DFT results

[DFT (PBE)] Hg2PbGeO6 [R32], 2:2 superlattice: heat of formation = -0.69 eV per atom
[DFT (PBE)] TiTaMo2 [C2/m]: heat of formation = -0.07 eV per atom
[PET-OMAD-S (machine-learned potential)] NaLiSe2 [P3m1]: heat of formation = -0.82 eV per atom
[DFT (PBE)] MgCdZn2S4 [P3m1], 1:1 superlattice (remark: doubtful: it includes the strain energy of another functional's geometry): heat of formation = -0.88 eV per atom
[SevenNet-l3i5 (machine-learned potential)] PdPtTe2Se2 [P3m1], 1 + 1 superlattice (remark: doubtful: it relaxed to a cell whose proportions differ from the given one's by over 8%): heat of formation = -0.35 eV per atom
[PBE+D3(BJ)] MoSe2, sheet: heat of formation = -0.58 eV per atom
[DFT (PBEsol)] CsSnClIBr [P4/mmm], 1:1 superlattice (remark: doubtful: it includes the strain energy of another functional's geometry): heat of formation = -1.31 eV per atom
[DFT (LDA)] ScBiSe2Te, sheet: heat of formation = -0.84 eV per atom
[DFT (LDA)] Sc2AlN3 [Immm] (remark: doubtful: it includes the strain energy of another functional's geometry): heat of formation = -2.04 eV per atom
[DFT (LDA)] Nb6InPt [Pm-3], 1:1 superlattice (remark: doubtful: it includes the strain energy of another functional's geometry): heat of formation = -0.20 eV per atom
[MACE-MPA-0 (machine-learned potential)] YTaO4 [I-4m2]: heat of formation = -3.37 eV per atom; vs lab value: YTaO4 (M' monoclinic, P2/c): formation enthalpy = -2067 kJ/mol (powder, 298 K, oxide melt solution calorimetry with literature oxide enthalpies)
[DFT (PBE)] BaSrZrSnO6 [Pmm2], 2 + 2 superlattice: heat of formation = -2.74 eV per atom
[PET-OMat-S+D3(BJ) (machine-learned potential)] NaAgIn2Se4 [Pc], 2 + 2 superlattice: heat of formation = -0.56 eV per atom
[optB88-vdW] LaPd2GaSb [Pma2], 2:2 superlattice: heat of formation = -0.80 eV per atom
[WC] NiPdGeSi [Pm], 1:1 superlattice: heat of formation = -0.44 eV per atom
[MACE-MPA-0 (machine-learned potential)] PdPtAs4 [P-1], 1 + 1 superlattice: heat of formation = -0.31 eV per atom
[WC] PbHfO3 [P4mm] (remark: doubtful: it includes the strain energy of another functional's geometry): heat of formation = -2.76 eV per atom
[PET-OMAD-S (machine-learned potential)] ScVSiGe [P21], 2 + 2 superlattice: heat of formation = -0.59 eV per atom
[MACE-MPA-0 (machine-learned potential)] CoCuAs4 [P-1]: heat of formation = -0.05 eV per atom
[MACE-MPA-0 (machine-learned potential)] Mn2SbAs [P-6m2], 3:3 superlattice: heat of formation = -0.16 eV per atom
[RPBE] Ba2AgAuBi2 [P-6m2], 1:1 superlattice: heat of formation = -0.77 eV per atom
[PBE+D3(BJ)] Tl2AlGaSe2Te2 [R3m], 1 + 1 superlattice: heat of formation = -0.21 eV per atom
[DFT (r2SCAN)] Co2Ni2Si3Ge [Pm] (remark: doubtful: it includes the strain energy of another functional's geometry): heat of formation = -0.38 eV per atom
[DFT (PBE)] YScIn2Al2N6 [P3m1], 2:2 superlattice (remark: doubtful: it includes the strain energy of another functional's geometry): heat of formation = -0.75 eV per atom
[DFT (PBE)] HfTiGe2Si2 [F222], 1:1 superlattice: heat of formation = -0.44 eV per atom
[DFT (PBEsol)] InGaSeS [Pm], 3:3 superlattice: heat of formation = -0.52 eV per atom
[DFT (PBEsol)] InGaSb2 [P3m1], 2:2 superlattice: heat of formation = -0.06 eV per atom
[DFT (PBEsol)] Sc2TaNbAuAg [Cm], 1:1 superlattice (remark: doubtful: it includes the strain energy of another functional's geometry): heat of formation = -0.09 eV per atom
[PBE+D3] InGa2AsSb2 [P3m1]: heat of formation = -0.20 eV per atom
[MACE-MPA-0 (machine-learned potential)] HfSe2, sheet (remark: doubtful: it includes the strain energy of another functional's geometry): heat of formation = -1.19 eV per atom
[DFT (r2SCAN)] Ni2Pd2SiGe3 [Pm], 1 + 1 superlattice: heat of formation = -0.37 eV per atom
[DFT (PBEsol)] ZrWN2 [P-6m2], 4:4 superlattice: heat of formation = -0.90 eV per atom